First-principles data

Task: estimate the SCAN result for cubic uranium nitride UN (Fm-3m).
Answer: volume 14.1 Å³/atom
As measured, it has a volume of 14.62 Å³/atom (diffraction).

Q: What does LDA give for fluorite TbO2 (Fm-3m) (4f electrons in the valence) (remark: in its own antiferromagnetic order)?
A: The net magnetic moment is 0.00 μB/atom.

Q: What does G0W0 from r2SCAN give for rock-salt BaTe (on the r2SCAN+rVV10 structure)?
A: The computed band gap is 3.03 eV.

Q: What does SCAN give for magnesite (MgCO3) (R-3c)?
A: The bulk modulus is 123 GPa.
Experiment gives it a bulk modulus of 112 GPa (magnesite, isothermal).

Q: What does HSE06 give for chalcopyrite CuGaS2 (I-42d) (remark: the highest of several in any direction)?
A: The LO phonon at Γ is 396 cm⁻¹.

Q: What does LDA give for Heusler Ru2TiSn (Fm-3m)?
A: The volume is 14.7 Å³/atom.

Task: estimate the PBE0 result for cubic europium ruthenium antimonide EuRu4Sb12 (Im-3).
Answer: volume 23.5 Å³/atom

Task: estimate the r2SCANh result for magnetite (Fe3O4).
Answer: spin moment of Fe 3.88 μB
When Fe3O4 (Fd-3m) is measured, the ordered moment is 3.82 μB (for Fe, A site, polarized neutron diffraction).

Q: What does HSEsol give for orthorhombic Ba3 Gd2 P4 S16 (Pbcn)?
A: The lattice constant a is 19.019 Å, the lattice constant b is 10.222 Å and the lattice constant c is 12.685 Å.
Experimentally, it has a = 19.127, b = 10.28, c = 12.648 Å (293 K, diffraction, on the paper's own axes).

Q: What does BLYP give for stibnite Sb2S3 (remark: it relaxed far from the starting structure)?
A: The volume is 33.2 Å³/atom.
As measured, it has a volume of 24.36 Å³/atom (diffraction).

Q: What does rVV10 give for monoclinic barium gallium selenide BaGa4Se7 (Pc)?
A: The lattice constant a is 7.775 Å, the lattice constant b is 6.637 Å, the lattice constant c is 14.932 Å and the cell angle β is 121.15 degrees.
Measurements on BaGa4Se7 (Pc) find a = 7.625, b = 6.511, c = 14.702 Å (X-ray diffraction, on the paper's own axes).

Task: estimate the OFR2 result for cubic cerium nitride CeN (Fm-3m).
Answer: lattice constant a 5.027 Å
When it is measured, a = 5.019 Å (NaCl type, 298 K).